Calculations on Al1 K1 Se2 (I4/mcm) with PET-OMAD-S (machine-learned potential) yield an atomic volume of 25.3 Å^3/atom.

Calculations on ordered Ba2Zn0.25Cd0.75 (C2/m) with GGA-PBEsol yield a longitudinal acoustic velocity (polycrystalline average) of 2.467 km s⁻¹, an aggregate shear-wave velocity VS of 1.454 km s⁻¹ and a ΘD (elastic) of 137.3 K.

Calculations on Ga1 Ir1 Sc1 (P-6m2) with GGA-PBEsol yield a formation energy from the elements of -0.79 eV atom⁻¹.

With PBEsol+D3(BJ), we obtain for Na1 Rb1 S1 (P4/nmm) (+0.5% uniaxial deformation along [001]) an atomic volume of 25.5 Å^3/atom. As measured, unstrained Na1 Rb1 S1 (P4/nmm) has a volume of 27.78 Å³/atom (diffraction).

With GGA-PBEsol, we obtain for Ga3 P2 Sb1 (Imm2) an atomic volume of 22.6 Å^3/atom.

Calculations on B2 Ba1 Ge1 O6 (R-3) with GGA-PBEsol yield an arithmetic mean of the Voigt and Reuss shear moduli of 49.61 GPa, an aggregate Young's modulus Y (VRH) of 130.7 GPa, an elastic stiffness coefficient c11 of 269.2 GPa, an elastic stiffness coefficient c12 of 79.47 GPa and an elastic stiffness coefficient c13 of 84.83 GPa.

Calculations on ordered Cs0.2K0.8H (C2/m) with TASK yield an electron effective mass m* of 0.77 m₀.

Calculations on ordered GeS0.4Te0.6 (Cm) with DFT-LDA yield a ΘD (elastic) of 263.7 K.

With QSGW, we obtain for Au2 S1 (Pn-3m) a calculated bandgap of 3.97 eV.

Calculations on Br2 O4 Sr1 (Ccce) (constrained to the SrO4Cl2 lattice) with HSE06+D3 yield a lowest optical-branch frequency at the BZ center (negative for an imaginary mode) of 74.94 cm-1.

Calculations on Be1 Cd2 S2 Se2 Zn1 (Pm) with r²SCAN+D3(BJ)+SOC yield an atomic volume of 22.0 Å^3/atom.

With GGA-PBEsol, we obtain for As1 Rh1 Ti1 (F-43m) a bulk elastic modulus of 173 GPa.

With revM06, we obtain for Pb2Cd3S3Te2 (R3m) a calculated min. direct gap of 2.017 eV.

Calculations on LaNi3Ag2 (Cmmm) with GGA-PBEsol yield a formation energy from the elements of -0.16 eV atom⁻¹.

With mBEEF, we obtain for Al1 Rh2 Sc1 (Fm-3m) a formation energy from the elements of -1.23 eV atom⁻¹.

Calculations on BaSi2 (P4332) (+1% uniaxial strain along [001]) with evGW0@r²SCAN (remark: doubtful) yield a calculated min. direct gap of 0.316 eV. When BaSi2 (Pnma) is measured, the smallest direct gap is 1.39 eV (film, 500 nm, 295 K, direct absorption edge from photocurrent spectrum).

With DFT-LDA, we obtain for half-Heusler VNiSb (2.5 GPa) a N(E) within ~0.2 eV of EF of 1.050 states/eV per atom, an average Fermi velocity of 1.230 10⁵ m/s, a spin polarisation in the vicinity of the Fermi level of 77.90 % and a maximum local spin moment of 1.576 μB.

Calculations on Co3 Ni1 Pd2 Pt6 (P-1) with MACE-MPA-0 (machine-learned potential) yield a bulk elastic modulus of 223 GPa.

Calculations on Hf2 Pt1 S6 (P-3m1) (-2% uniaxial deformation along [11-20]) with rVV10 yield an atomic volume of 21.4 Å^3/atom.

With GGA-PBEsol, we obtain for Mg1 O4 Sc2 (R3m) a lowest optical-branch frequency at the BZ center (negative for an imaginary mode) of 142.5 cm-1, an ε∞ (isotropic average) of 4.078, an average lattice thermal conductivity at 300 K of 16.19 W/(m K), a phonon thermal conductivity perpendicular to the c-axis at 300 K of 17.27 W/(m K), a κL along the c axis at 300 K of 14.04 W/(m K) and a mean phonon thermal conductivity κph at 300 K, excluding phonon-isotope scattering of 16.27 W/(m K).

With HSEsol, we obtain for P2 W1 (C2/m) (+3% uniaxial deformation along [100]) a N(E) within ~0.2 eV of EF of 0.175 states/eV per atom, an energy relative to the unstrained structure of 16.76 meV per atom and a stress along the uniaxial loading direction (positive for tension) of 12.24 GPa.

With r²SCAN, we obtain for Ir1 Ta1 Ti2 (P42/mmc) a N(E) within ~0.2 eV of EF of 0.968 states/eV per atom.

Calculations on Pb2In2STe4 (R3m) with DFT-LDA (remark: doubtful: it includes the strain energy of another functional's geometry) yield a formation energy from the elements of -0.29 eV atom⁻¹.

Calculations on Mg1 Sc1 Se2 (R-3m) with PET-OMat-S (machine-learned potential) yield a bulk elastic modulus of 69 GPa.